Computed values

HSE06@PBE gives the ordered Ge$_{0.25}$Si$_{0.75}$ (1 0 0) surface (C2/m) (19.0 Å layer with hydrogen surface passivation) a calculated minimum direct band gap of 1.475 eV.

In the lab, bulk GaP (F-43m) shows a smallest direct gap of 2.78 eV (298 K, at zone centre). DFT (PBEsol) predicts that the (1 1 0) surface of gallium phosphide GaP (slab thickness = 9.7 Å) has a calculated minimum direct band gap of 1.642 eV.

DFT-LDA predicts that a sheet of Sb$_2$O$_2$BrI (P4mm) (2-layer slab) has a calculated minimum direct band gap of 1.740 eV.

GLLB-SC predicts that a sheet of hafnium zirconium selenide Hf$_2$ZrSe$_6$ (C2/m) (layer count 1) has a calculated minimum direct band gap of 1.313 eV.

When HfO2 (phase not stated) is measured, the smallest direct gap is 5.9 eV. HSE06@PBE gives the hafnium oxide HfO$_2$ (Pbca) a calculated minimum direct band gap of 5.785 eV.

DFT-LDA predicts that the ordered HgS$_{0.5}$Te$_{0.5}$ (11-20) surface (R3m) (slab thickness = 6.5 Å) has a calculated minimum direct band gap of 0.740 eV.

GLLB-SC predicts that ordered WS$_{1.5}$Se$_{0.5}$ (Cm) has a calculated minimum direct band gap of 1.917 eV.

Experiment gives W0.5Mo0.5S2 (alloy, P63/mmc) a smallest direct gap of 1.92 eV (80 K, reflectance). HSE06@PBE predicts that ordered W$_{0.5}$Mo$_{0.5}$S$_2$ (C2/m) has a calculated minimum direct band gap of 2.077 eV.

rVV10 predicts that a sheet of ordered InSe$_{0.5}$S$_{0.5}$ (P6$_3$mc) (2-layer slab) has a calculated minimum direct band gap of 0.940 eV.

PBE0@PBE gives AlNO$_4$ (P2$_1$) a calculated minimum direct band gap of 8.521 eV.

r2SCAN meta-GGA gives wurtzite SiGe (P63mc) a calculated minimum direct band gap of 0.683 eV.

When AlGaO3 (alloy, R-3c) is measured, the band gap is 6.45 eV (film, XPS energy-loss onset). PBE0@PBE predicts that beta-AlGaO$_3$ (C2/m) has a calculated minimum direct band gap of 5.571 eV.

HSE06@PBE gives the ordered Ge$_{0.5}$Si$_{0.5}$C (1 1 0) surface (I-42d) (11.1 Å layer with hydrogen surface passivation) a calculated minimum direct band gap of 2.972 eV.

DFT-LDA gives the CdBaAsF (1 0 0) surface (P4/nmm) (slab thickness = 8.8 Å) a calculated minimum direct band gap of 0.813 eV.

Experimentally, MoSe1.5Te0.5 (alloy, P63/mmc) has an optical gap of 1.42 eV (1 layer, photoluminescence peak). HSE06@PBE gives a sheet of ordered MoSe$_{1.5}$Te$_{0.5}$ (Cm) (layer count 1) a calculated minimum direct band gap of 1.961 eV.

As measured, bulk TiO2 (anatase, I41/amd) has a smallest direct gap of 3.5 eV. DFT (PBEsol) gives the (0 0 1) surface of TiO$_2$(B) (slab thickness = 6.3 Å) a calculated minimum direct band gap of 2.736 eV.

GLLB-SC gives a sheet of Ge2NI (Pmn21) (2 layers) a calculated minimum direct band gap of 1.562 eV.

In experiments on bulk HgI2 (P42/nmc), the band gap is 2.13 eV (300 K). PBE+D3(BJ) predicts that a sheet of alpha-HgI$_2$ (P4$_2$/nmc) (2-layer slab) has a calculated minimum direct band gap of 1.410 eV.

Experiment gives bulk GaS (P63/mmc) a smallest direct gap of 2.8 eV (298 K, approximate one-photon absorption edge). optB88-vdW gives a sheet of β-GaS (2-layer slab) a calculated minimum direct band gap of 2.202 eV.

Experimentally, bulk MgGeO3 (Pbca) has an optical gap of 5.68 eV (polycrystal, 295 K, diffuse reflectance). DFT-LDA predicts that the (001) surface of perovskite MgGeO3 (Pnma) (5.0 Å film) has a calculated minimum direct band gap of 2.265 eV.

DFT-LDA gives a (110) film of InAs (about 11 Å thick) a calculated minimum direct band gap of 0.518 eV.

DFT-LDA predicts that Hg$_3$B$_2$O$_6$ (R-3c) (remark: doubtful: it relaxed to a cell whose proportions differ from the given one's by over 8%) has a calculated minimum direct band gap of 2.286 eV.

HSE06@PBE gives Mo$_2$W$_2$S$_5$Se$_3$ (Cm) a calculated minimum direct band gap of 1.991 eV.

DFT-LDA predicts that the (0 1 0) surface of lead tin selenide Pb$_4$SnSe$_5$ (R-3m) (slab thickness = 8.6 Å) has a calculated minimum direct band gap of 0.745 eV.